Pd4Mo4W7V (I4mm); PET-MAD-S 1.6 (machine-learned potential); mean atomic volume 15 Å^3/atom
ZnCdSe2(11-20) surface (R3m), 8.3 Å thick film; HSE06; ionisation energy 6.3 eV
Pd3Pt (P-6m2), Ir at the Pt position (Ir_Pt), sublattice concentration 1/9; r2SCAN; D(E) averaged from about 0.4 eV below to about 0.4 eV above EF 1.648 states/eV per atom
Hf2TiNbSi8 (Pm), Sc substituting for Hf (site 1 of 2), 1 in 4; MACE-MPA-0 (machine-learned potential); ΔE_sub 0.0 eV
Sn2GeSiO8 (P2/m); r2SCAN; mass density 6.287 g/cc; nearest-neighbor distance averaged over all atoms 1.876 angstrom; a 4.531 angstrom; length of lattice vector b 2.995 angstrom; c 9.074 angstrom; conventional unit-cell parameter β 91.33 °
Sc4Pt2AuAg (R-3m), neutral H interstitial, 32-atom cell, from the pure elements; HSE06 (remark: doubtful: it includes the strain energy of another functional's geometry); formation enthalpy 0.0 eV
W3V4Ti2(10-11) surface (P-3m1), 10.2 Å thick film; HSE06; computed bandgap energy 0.0 eV
hcp Fe (P63/mmc), Co substituting for Fe, 1 in 36; r2SCAN (remark: doubtful: the cells may be in different spin or electronic states, so their differences needn't come from the stated change); doped-site bond distance d_avg, averaged over the 12 nearest neighbours 2.563 angstrom
Te2O3F2 (P-1), two-dimensional crystal, 1 monolayer; HSE06+D3; cleaving energy 0.4 J/m^2
magnesium telluride, (010) surface slab, around 14 Å in thickness; HSE12; electron affinity 3.0 eV
Ni3Fe3Mn2 (P4mm); r2SCAN; total magnetic moment per atom 2.2 μB per atom
Zn7CdS8 (Pm), Hg at the Zn position (Hg_Zn) (site 4 of 7), sublattice concentration 1/14; r2SCAN; ΔE_sub 1.7 eV
Zr7C3N4 (C2/m), neutral missing Zr atom (v_Zr) (site 1 of 4), 42 atoms per supercell; OFR2; D(E) averaged from about 0.4 eV below to about 0.4 eV above EF 0.243 states/eV per atom
RaAg2SiSe4 (I222), (001) surface, 12.5 Å film; PBEsol; surface energy per unit area 0.3 J/m^2
Ni2SeTe2(0 0 1) surface (P-1), 5.0 Å thick film; HSEsol; D(E) averaged from about 0.2 eV below to about 0.2 eV above EF 0.570 states/eV per atom
Ga4AlInPAs5 (Cm); WC; ΔHf -0.3 eV per atom
Al6PAs3Sb2 (P3m1), neutral missing Sb atom (v_Sb) (site 1 of 2), 48 atoms per supercell; r2SCAN; max. atomic spin moment ms 0.112 Bohr magnetons
RhMnTiHf(1 1 0) surface (P4mm), 8.7 Å thick film; r2SCAN (remark: doubtful); D(E) averaged from about 0.2 eV below to about 0.2 eV above EF 0.625 states/eV per atom; spin polarisation of the electronic states near the Fermi level -26.89 %; max. atomic spin moment ms 3.472 Bohr magnetons
InIrY2(1 1 0) surface (P4/mmm), 7.3 Å thick film; HSE06; D(E) averaged from about 0.2 eV below to about 0.2 eV above EF 0.662 states/eV per atom
InAlSbAs (P3m1); PET-MAD-S 1.6+D3(BJ) (machine-learned potential); mean atomic volume 28 Å^3/atom
CrTi2Zr2N5 (I4/mmm); r2SCAN+rVV10; total magnetic moment per atom 0.3 μB per atom
MnFe3Co3 (R3m), (11-20) surface, 6.1 Å film; r2SCAN (remark: doubtful); work function 4.0 eV
AlCdLa3S7 (P63), neutral missing S atom (v_S) (site 2 of 3), 24 atoms per supercell; r2SCAN; avg. 1NN radial relaxation around the defect (+ outward, − inward) -0.094 angstrom; maximum host-atom displacement Δr_max 0.916 angstrom
rhombohedral KHS (R3m), Rb-on-K substitution, substitution level 1/12; DD-RSH-CAM; computed largest spacing between adjacent energy levels near the Fermi level 6.224 eV; computed occupied-unoccupied gap 6.224 eV
orthorhombic tin selenide (Pnma), two-dimensional crystal, 1 monolayer; LDA; ionisation energy 4.8 eV [measured: SnSe (orthorhombic (GeS-type, Pnma)): ionisation energy 4.92 eV ((100) face, XPS secondary cut-off)]
Na4K2Cs2Te3Se (Pm); MACE-MPA-0 (machine-learned potential); mean atomic volume 37 Å^3/atom
Al4HfZr2C6 (R-3m); HSE06 (remark: doubtful); D(E) averaged from about 0.4 eV below to about 0.4 eV above EF 0.097 states/eV per atom
GaIn3Te2Se2 (P3m1), neutral Ga antisite on the Te site (Ga_Te) (site 2 of 4), 48 atoms per supercell; rVV10; avg. 1NN radial relaxation around the defect (+ outward, − inward) -0.393 angstrom; maximum host-atom displacement Δr_max 0.554 angstrom
barium metavanadate (C2/m), P at the O position (P_O) (site 2 of 3), sublattice concentration 1/36; PBEsol; total spin moment per cell 1 Bohr magnetons; max. atomic spin moment ms 0.496 Bohr magnetons
Ge5Si5C2 (P1), P at the Si position (P_Si) (site 5 of 5), sublattice concentration 1/10; HSE06; D(E) averaged from about 0.4 eV below to about 0.4 eV above EF 0.170 states/eV per atom
GeAs2Te4 (R-3m), Rh at the Te position (Rh_Te) (3-fold site), sublattice concentration 1/16; LDA (remark: doubtful: it includes the strain energy of another functional's geometry); ΔE_sub -0.1 eV
Zn6S5Se (C222); HSE06; mean atomic volume 20 Å^3/atom